| Formula | Symmetry | System | Method | Remark | Result | experiment |
|---|---|---|---|---|---|---|
| 4H-carborundum | #186 | -2.4% equibiaxial strain in (0001) | PBEsol on HSE06 bands + spin-orbit coupling | doubtful | electron mobility (strain-plane average, 300 K) 1237 cm² V⁻¹ s⁻¹ | unstrained SiC (4-layer polytype, P63mc): electron mobility = 900 cm²/(V s) (300 K, handbook's upper value for pure samples) |
| IrCuZn4 | P4/mmm | - | PET-OMAD-S (machine-learned potential) | - | bulk modulus K 104 GPa | - |
| MgZrMn4 | F-43m | - | r2SCAN | - | heat of formation 0.28 eV atom⁻¹ | - |
| rhombohedral La₂GeTiO₆ | #148 | - | PBEsol | - | heat of formation -2.91 eV atom⁻¹ | - |